First-principles data

SICl (space group P1, No. 1) (same cell size and shape as SeICl) was studied in HSE06+D3, where its computed band gap equals 2.63 eV.
Within r²SCAN+SOC, BaPdTe (space group Cmcm, No. 63) is found to have a computed band gap of 0.21 eV.
wurtzite AlN (space group P63mc) (+1.12% shear strain between [0001] and [11-20]) was studied in r²SCAN+D3(BJ), where its computed band gap equals 4.96 eV. In experiments on unstrained AlN (adamantine, P63mc), the band gap is 6.2 eV (300 K).
ordered In₀.₅Ga₀.₅S (space group Pmn2₁, No. 31) was studied in r²SCAN, where its computed band gap equals 2.24 eV.
Within HSE, L12 CrPt₃ (space group Pm3̄m, No. 221) (-1.5% biaxial strain parallel to (001)) is found to have a computed band gap of 0.00 eV.
In₄NSb₃ (space group Amm2, No. 38) was studied in GGA-PBEsol, where its computed band gap equals 0.00 eV.
MgTe₂ (space group Pnnm, No. 58) was studied in HSE, where its computed band gap equals 1.48 eV.
SrIrCuZn (space group R3m, No. 160) (uniaxial [11̄00] strain of -1.5%) was studied in PBEsol+SOC, where its computed band gap equals 0.00 eV.
ordered Mg₀.₂Hg₀.₄Cd₀.₄S (space group Imm2, No. 44) (same cell size and shape as MgHg₂Zn₂S₅) was studied in GW (G0W0@PBEsol), where its computed band gap equals 1.39 eV.
Within PBEsol+DMFT, ScHfTi2P2 (space group I4mm) is found to have a computed band gap of 0.00 eV.
D022-Mn3Ga (space group I4/mmm) (+2% uniaxial strain along [001], other dimensions held) was studied in GGA-PBEsol, where its computed band gap equals 0.00 eV. When unstrained Mn3Ga (tetragonal DO22, I4/mmm) is measured, the band gap is 0 eV (a metal, no gap).
Within HISS, AlIn6GaN8 (space group P3m1) is found to have a computed band gap of 1.76 eV.
BiAsO₄ (space group I4₁/a, No. 88) (-0.5% biaxial strain parallel to (110)) was studied in GGA-PBEsol, where its computed band gap equals 2.88 eV.
ScAl₂N₃ (space group P6̄m2, No. 187) was studied in MGGAC, where its computed band gap equals 3.19 eV.
Within HSE, r-BN (+0.75% biaxial strain parallel to (0001)) is found to have a computed band gap of 5.35 eV. In the lab, unstrained BN (3-layer polytype, R3m) shows an optical gap of 5.95 eV (8 K, micro-photoluminescence).
Within AM05, MgS (space group R3m) is found to have a computed band gap of 3.43 eV.
Ba₃GeS₄O (space group R3m, No. 160) was studied in MN12-SX, where its computed band gap equals 3.21 eV. As measured, Ba3GeS4O (orthorhombic) has a band gap of 3.63 eV.
Within r²SCAN, In3GaO6 (space group R3) is found to have a computed band gap of 2.05 eV.
Within AK13, KInSiGeO₆ (space group C2, No. 5) is found to have a computed band gap of 4.39 eV.
Within HISS, ordered SnS₀.₈Te₀.₂ (space group R3̄m, No. 166) (same cell size and shape as Pb₅S₄Te) is found to have a computed band gap of 0.22 eV.
Within GGA-PBEsol, Ga2AlP2Sb (space group P3m1) (at 3 GPa) is found to have a computed band gap of 0.00 eV.
GaSeF (space group R3m) (at 6 GPa) was studied in HSE06+D3, where its computed band gap equals 3.88 eV.
Within HSE, CSi5 (space group Imm2) (remark: doubtful) is found to have a computed band gap of 0.30 eV.
Si2CGe (space group R3m) was studied in PBEsol+D3(BJ), where its computed band gap equals 0.00 eV.
NiAs-type MgSe (space group P63/mmc) (+1.5% biaxial strain in the (0001) plane) was studied in GGA-PBEsol, where its computed band gap equals 2.18 eV. In experiments on unstrained MgSe (zincblende, F-43m), the band gap is 4.0 eV.
Within TPSSh, ordered In₀.₄Ga₀.₂Al₀.₄N (space group I4̄m2, No. 119) is found to have a computed band gap of 1.67 eV.
HgBr₃ (space group C2, No. 5) was studied in r²SCAN (remark: doubtful: it relaxed to a cell whose proportions differ from the given one's by over 8%), where its computed band gap equals 2.13 eV.
Hf2TiSe3Te3 (space group P3m1) (+3% uniaxial strain along [11-20]) was studied in rVV10, where its computed band gap equals 0.00 eV.
Within HSE12, Ga₃AlN₃P (space group P3m1, No. 156) is found to have a computed band gap of 0.00 eV.
Within TM, Al₂B₃N₅ (space group Imm2, No. 44) (-2% biaxial strain parallel to (001)) is found to have a computed band gap of 2.74 eV.
Within r²SCAN+D4, SrCaNBr (space group P2/m, No. 10) is found to have a computed band gap of 2.34 eV.
Within r²SCANh, Sn4Si3Ge3 (space group Cm) (remark: doubtful) is found to have a computed band gap of 0.64 eV.